Relaxed structures from a DFT study of interstitial Fe in MgO (Fm-3m)

They can include metastable forms and reference structures, such as a clean host or a free molecule. Learned potentials proposed many of the starting structures, and made any amorphous part.

A periodic cell (FeMg39O39, atomic moments summing to 1.9 μB), relaxed in r2SCAN with forces of up to 0.21 eV/Å left:
79
Lattice="-6.306 4.204 6.306 -6.306 -6.306 4.204 6.306 4.204 6.306" pbc="T T T"
Mg -2.084 -0.122 1.964
O -2.112 -2.139 2.082
O -0.004 -0.019 2.092
Fe -2.843 1.525 3.441
Mg -4.233 -4.216 4.185
O -4.238 -2.144 4.204
Mg -2.114 -2.136 4.209
O -2.087 -0.181 4.24
Mg -4.333 -0.115 4.222
Mg -0.033 -0.005 4.197
O 0.165 2.13 4.248
Mg 2.141 2.08 4.198
O -4.46 2.093 4.305
Mg -1.588 2.614 4.71
O 4.194 4.157 6.246
Mg -6.309 -4.226 6.295
O -4.212 -4.218 6.295
O -6.299 -2.108 6.308
Mg -4.198 -2.122 6.295
O -2.115 -2.122 6.317
Mg -6.331 0.003 6.289
O -4.218 -0.015 6.299
Mg -2.113 0.002 6.279
O 0.005 -0.004 6.305
O -6.351 2.093 6.322
Mg -4.218 2.092 6.3
O 2.135 2.063 6.307
O -4.203 4.201 6.311
O -0.045 4.171 6.258
Mg 2.096 4.173 6.27
Mg 0.13 2.052 6.429
O -2.062 2.136 6.46
O 2.005 4.121 8.311
O -4.175 -2.09 8.392
Mg -2.104 -2.106 8.386
Mg -6.182 -1.976 8.357
Mg -8.424 0.034 8.384
O -6.291 0.034 8.384
Mg -4.189 0.022 8.373
O -2.107 -0.009 8.384
Mg 0.003 -0.033 8.401
Mg -6.303 2.097 8.4
O -4.212 2.104 8.396
Mg -2.106 2.1 8.439
O 0.001 2.07 8.434
Mg 2.101 2.072 8.418
Mg -4.227 4.195 8.415
O -2.12 4.222 8.432
Mg -0.034 4.175 8.404
O -8.349 -1.922 8.465
O -4.25 -0.02 10.432
Mg -2.102 -0.027 10.422
O -8.432 0.032 10.522
Mg -6.352 0.004 10.457
O 0.016 -0.029 10.467
O -6.304 2.078 10.501
Mg -4.217 2.101 10.483
O -2.124 2.089 10.483
Mg -0.036 2.053 10.513
O -4.215 4.181 10.502
Mg -2.124 4.168 10.509
O -0.058 4.157 10.503
O -2.118 6.284 10.501
Mg -0.08 6.292 10.507
Mg -8.458 -1.975 10.626
O -1.999 -0.003 12.343
Mg -4.404 0.008 12.41
Mg -8.436 0.013 12.624
O -6.379 -0.018 12.564
Mg -2.111 2.038 12.615
Mg -6.337 2.107 12.601
O -4.226 2.072 12.589
Mg -4.196 4.162 12.599
O -2.113 4.176 12.59
Mg -2.11 6.267 12.588
Mg -4.198 2.043 14.7
O -6.332 2.097 14.691
O -4.212 4.184 14.695
Mg -6.304 2.085 16.786

A periodic cell (FeMg39O39, charge +1, atomic moments summing to 2.9 μB), relaxed in r2SCAN with forces of up to 0.24 eV/Å left:
79
Lattice="-6.306 4.204 6.306 -6.306 -6.306 4.204 6.306 4.204 6.306" pbc="T T T"
O -2.085 -2.144 2.12
Mg -1.982 -0.14 2.054
O 0.041 -0.039 2.111
Mg -4.198 -4.226 4.186
O -4.197 -2.137 4.223
Mg -2.1 -2.125 4.221
Mg 0.039 -0.021 4.212
O 0.1 2.097 4.236
Mg 2.134 2.096 4.218
Mg -4.261 -0.137 4.316
O -2.036 -0.039 4.259
O -4.37 2.066 4.405
Mg -1.788 2.132 4.504
Mg -6.218 -4.225 6.283
O -4.186 -4.216 6.301
O -6.287 -2.119 6.304
Mg -4.196 -2.133 6.328
O -2.125 -2.102 6.319
Mg -6.328 -0.015 6.31
O -4.207 -0.025 6.336
Mg -2.112 -0.007 6.341
O -0.007 0.036 6.319
O -6.338 2.086 6.337
O 2.129 2.096 6.337
Mg -6.288 4.186 6.29
O -4.198 4.19 6.308
Mg -2.121 4.205 6.345
O 0.005 4.199 6.313
Mg 2.125 4.195 6.314
O 4.215 4.18 6.302
Mg -4.229 2.095 6.374
O -2.072 2.101 6.393
Mg 0.086 2.107 6.396
O -8.392 -2.16 8.413
Mg -6.258 -2.105 8.387
O -4.189 -2.118 8.413
Mg -2.108 -2.119 8.421
Mg -8.433 -0.031 8.377
O -6.328 -0.028 8.378
Mg -4.198 -0.02 8.378
O -2.086 -0.014 8.403
Mg 0.019 -0.009 8.419
Mg -6.293 2.064 8.404
O -4.2 2.099 8.398
Mg -2.078 2.095 8.425
O 0.025 2.096 8.436
Mg 2.122 2.067 8.436
O 2.129 4.149 8.441
Mg -4.191 4.209 8.392
O -2.105 4.192 8.418
Mg -0.003 4.197 8.433
Fe 2.973 5.883 9.275
Mg -6.44 -0.048 10.378
O -4.227 -0.002 10.373
Mg -4.171 2.203 10.403
O -8.437 -0.021 10.485
Mg -2.074 -0.026 10.454
O 0.039 -0.024 10.482
O -6.282 2.049 10.53
O -2.11 2.083 10.502
Mg -0.008 2.065 10.518
O -4.194 4.221 10.49
Mg -2.1 4.194 10.511
O -0.015 4.176 10.522
O -2.111 6.291 10.522
Mg -0.063 6.289 10.533
Mg -4.711 0.429 12.112
O -1.882 -0.042 12.456
O -4.269 2.226 12.548
Mg -8.447 -0.01 12.616
O -6.451 0.002 12.588
Mg -2.095 2.075 12.596
Mg -6.418 2.215 12.643
Mg -4.201 4.224 12.607
O -2.108 4.178 12.607
Mg -2.1 6.28 12.613
O -6.314 2.089 14.699
Mg -4.214 2.078 14.711
O -4.195 4.18 14.704

A periodic cell (FeMg39O39, charge -2, net moment 2 μB), relaxed in DD-RSH-CAM:
79
Lattice="-6.306 4.204 6.306 -6.306 -6.306 4.204 6.306 4.204 6.306" pbc="T T T"
Mg -2.009 -0.101 2.007
O -2.115 -2.149 2.088
O 0.076 -0.07 2.104
Fe -3.123 1.63 3.177
Mg -4.199 -4.241 4.14
O -4.223 -2.143 4.228
Mg -2.133 -2.112 4.188
O -2.11 -0.125 4.208
Mg -0.041 0.017 4.193
Mg 2.134 2.09 4.221
Mg -4.31 -0.1 4.29
O 0.152 2.127 4.277
O -4.599 1.853 4.542
Mg -1.693 2.571 4.607
O 4.185 4.125 6.228
Mg -6.211 -4.246 6.289
O -4.191 -4.214 6.299
O -6.274 -2.135 6.312
Mg -4.199 -2.128 6.307
O -2.141 -2.093 6.323
Mg -6.349 -0.019 6.299
Mg -2.128 0.043 6.273
O -0.07 0.062 6.305
O 2.129 2.071 6.32
O -4.191 4.183 6.323
O -4.198 -0.07 6.364
O -6.411 2.098 6.377
Mg -4.223 2.082 6.367
Mg 0.104 2.102 6.419
O 0.091 4.201 6.403
Mg 2.126 4.21 6.366
O -2.032 2.141 6.457
O -4.168 -2.113 8.413
Mg -2.114 -2.112 8.399
Mg -6.158 -2.003 8.407
Mg -8.429 -0.004 8.363
Mg -4.182 0.008 8.38
O -2.092 -0.016 8.394
Mg 0.046 -0.04 8.385
O -6.244 0.052 8.363
Mg -6.321 2.085 8.393
O -4.182 2.108 8.386
Mg -2.064 2.094 8.435
O 0.022 2.076 8.442
Mg 2.118 2.068 8.435
O 2.119 4.065 8.433
Mg -4.195 4.203 8.396
O -2.101 4.209 8.443
Mg 0.051 4.206 8.446
O -8.062 -1.835 8.74
Mg -6.418 -0.013 10.402
O -4.27 0.013 10.369
Mg -2.091 -0.047 10.412
O 0.096 -0.035 10.4
O -6.381 2.083 10.435
Mg -4.238 2.195 10.392
O -4.197 4.244 10.444
Mg -0.017 2.034 10.521
O -2.12 2.056 10.478
Mg -2.121 4.143 10.531
O -0.088 4.102 10.513
O -2.127 6.281 10.503
Mg -0.116 6.274 10.525
Mg -8.401 -2.004 10.648
O -8.459 0.056 10.566
O -1.728 -0.251 12.234
Mg -4.6 0.403 12.228
O -4.519 2.326 12.324
Mg -8.447 0.014 12.625
O -6.456 0.013 12.558
Mg -2.135 1.798 12.634
Mg -6.444 2.204 12.582
Mg -4.204 4.195 12.595
O -2.12 4.185 12.596
Mg -2.122 6.269 12.61
Mg 0.011 8.39 12.585
Mg -4.183 1.813 14.65
O -6.344 2.079 14.686
O -4.185 4.196 14.676

A periodic cell (FeMg39O39, charge -1, net moment 3 μB), relaxed in DD-RSH-CAM:
79
Lattice="-6.306 4.204 6.306 -6.306 -6.306 4.204 6.306 4.204 6.306" pbc="T T T"
Mg -1.932 -0.099 2.041
O -2.09 -2.137 2.106
O 0.099 -0.078 2.105
Mg -4.183 -4.236 4.158
O -4.192 -2.132 4.243
Mg -2.119 -2.105 4.194
O -2.079 -0.003 4.235
Mg 0.027 0.002 4.208
Mg 2.139 2.104 4.233
O 0.08 2.096 4.259
Mg -4.261 -0.095 4.358
Mg -1.891 2.131 4.428
O -4.327 1.95 4.593
O -7.992 -4.367 6.167
Mg -6.148 -4.234 6.29
O -4.159 -4.201 6.306
O -6.265 -2.122 6.311
Mg -4.19 -2.125 6.34
O -2.136 -2.077 6.322
Mg -6.34 -0.031 6.325
O -0.086 0.087 6.326
O 2.122 2.083 6.316
Mg -6.258 4.192 6.288
O -4.179 4.2 6.329
Mg -2.104 4.199 6.344
O 0.008 4.194 6.32
O 4.22 4.171 6.292
O -4.207 -0.073 6.397
Mg -2.135 0.025 6.352
O -6.356 2.086 6.369
Mg -4.225 2.09 6.441
O -2.064 2.109 6.394
Mg 0.051 2.113 6.383
Mg 2.112 4.205 6.362
Mg -6.264 -2.118 8.405
O -4.186 -2.137 8.433
Mg -2.1 -2.12 8.439
Mg -8.433 -0.052 8.364
O -6.335 -0.029 8.379
Mg -4.201 -0.037 8.404
O -2.092 -0.022 8.44
Mg 0.033 -0.017 8.419
Mg -6.311 2.062 8.406
O -4.179 2.1 8.409
Mg -2.053 2.085 8.436
O 0.014 2.076 8.44
Mg 2.125 2.062 8.435
O 2.085 4.012 8.406
Mg -4.166 4.22 8.386
O -2.089 4.191 8.421
Mg 0.038 4.209 8.427
O -8.328 -2.116 8.479
Fe 2.873 5.755 9.153
Mg -6.443 -0.038 10.388
O -4.307 0.012 10.354
Mg -4.185 2.262 10.379
O -4.173 4.278 10.432
O -8.449 -0.011 10.481
Mg -2.083 -0.032 10.531
O 0.088 -0.019 10.454
O -6.369 2.089 10.46
O -2.097 2.083 10.503
Mg 0.005 2.062 10.522
Mg -2.08 4.192 10.526
O -0.016 4.165 10.53
O -2.083 6.297 10.523
Mg 0.02 6.285 10.529
Mg -4.714 0.601 12.113
O -4.503 2.429 12.341
O -6.474 0.025 12.528
Mg -8.432 -0.003 12.617
Mg -2.105 1.895 12.627
Mg -6.46 2.272 12.624
O -2.107 4.183 12.604
Mg -4.194 4.266 12.602
Mg -2.091 6.285 12.617
Mg -4.174 1.921 14.66
O -6.315 2.087 14.706
O -4.184 4.193 14.69
